Computed values

Formula & System & Method & Volume [Å3/atom] & experimental value \\
\hline
B1 magnesium oxide & -1.5% uniaxial strain along [111] & PBEsol+D3(BJ) & 9.2 & unstrained MgO (Fm-3m): volume 9.34 Å³/atom (296 K, diffraction) \\